DFT results

La2LuZr3Ga4 in #21 was studied in HSE06, where its calculated E_gap equals 0.0 eV. Within r²SCAN, TiNbAu in #164 is found to have a calculated E_gap of 0.0 eV. TiMnRhGe in #216 was studied in HISS, where its calculated E_gap equals 1.3 eV. Within optB86b-vdW, V3Zn6Al2Ga in #12 is found to have a calculated E_gap of 0.0 eV. Within M06-SX, Cd3SSe2 in #9 is found to have a calculated E_gap of 1.8 eV. Within AM05+U, BaCo2F6 in #162 (+2.4% uniaxial strain along [11-20]) is found to have a calculated E_gap of 3.5 eV. KNbCl6 in #148 (at 8 GPa) was studied in HSE06, where its calculated E_gap equals 3.0 eV. Within HSE06, GaAlS3 in #9 is found to have a calculated E_gap of 3.4 eV. Within DD-RSH-CAM, Mg2HgZnSe4 in P-4m2 is found to have a calculated E_gap of 2.5 eV. Within HSE12, Cu7Te in #225 is found to have a calculated E_gap of 0.0 eV. Within r²SCAN+rVV10, 2H-MoTe2 (-0.5% uniaxial strain along [1-100]) is found to have a calculated E_gap of 0.9 eV. Experiment gives unstrained MoTe2 (2H, P63/mmc) a band gap of 0.86 eV (300 K, near-infrared transmission in diamond anvil cell). In2Al3GaAs4P2 in #8 (at 4 GPa) was studied in DD-RSH-CAM, where its calculated E_gap equals 1.5 eV. Within evGW0@r²SCAN, beta-KrF2 is found to have a calculated E_gap of 7.8 eV. Within HISS+SOC, LaSc2RhZn2 in #107 is found to have a calculated E_gap of 0.0 eV. RbFeS2 in #15 was studied in PBEsol, where its calculated E_gap equals 0.4 eV. Li6Br2I3Cl in #1 was studied in r²SCAN, where its calculated E_gap equals 4.9 eV. BaLa2Ni in #160 was studied in HSE06, where its calculated E_gap equals 0.0 eV. thortveitite-type In2Ge2O7 (+1% biaxial strain in the (001) plane) was studied in HSE06, where its calculated E_gap equals 3.8 eV. In the lab, unstrained In2Ge2O7 (C2/m) shows a band gap of 4.43 eV. Within HSE06, MnRuSn4 in #97 is found to have a calculated E_gap of 0.0 eV. Within HSE06, KLaSn2O6 in #44 (on the lattice of KLaTi2O6) is found to have a calculated E_gap of 4.9 eV. Within HSE06, MgBe2As2 in #164 is found to have a calculated E_gap of 1.0 eV. Within HSE06, MgAu5As in #123 (on the lattice of MgPt5As) is found to have a calculated E_gap of 0.0 eV. MgAl2O4 in R3m was studied in PBEsol, where its calculated E_gap equals 4.5 eV. SnGe6Si in #156 was studied in rSCAN, where its calculated E_gap equals 0.0 eV. FeC2 in #59 was studied in r²SCAN+SOC, where its calculated E_gap equals 0.0 eV. Ca2Cu2PAs in #187 was studied in r²SCAN+SOC, where its calculated E_gap equals 0.0 eV. Within HISS, Ga4PAsSb2 in Pmm2 is found to have a calculated E_gap of 1.3 eV. Within AM05, SnGeO4 in I41md is found to have a calculated E_gap of 1.2 eV. Within r²SCAN-L, hcp Al (+3.6% shear strain between [1-100] and [0001]) is found to have a calculated E_gap of 0.0 eV. Experiment gives unstrained Al (phase not stated) a band gap of 0 eV (a metal, no gap). Within LDA, SnGe7C2 in I-4m2 is found to have a calculated E_gap of 0.0 eV. Within HSE06, Lu2NBi in #129 (on the lattice of La2NBi) is found to have a calculated E_gap of 0.0 eV. SrAg2GaGe in #44 was studied in PBEsol, where its calculated E_gap equals 0.0 eV.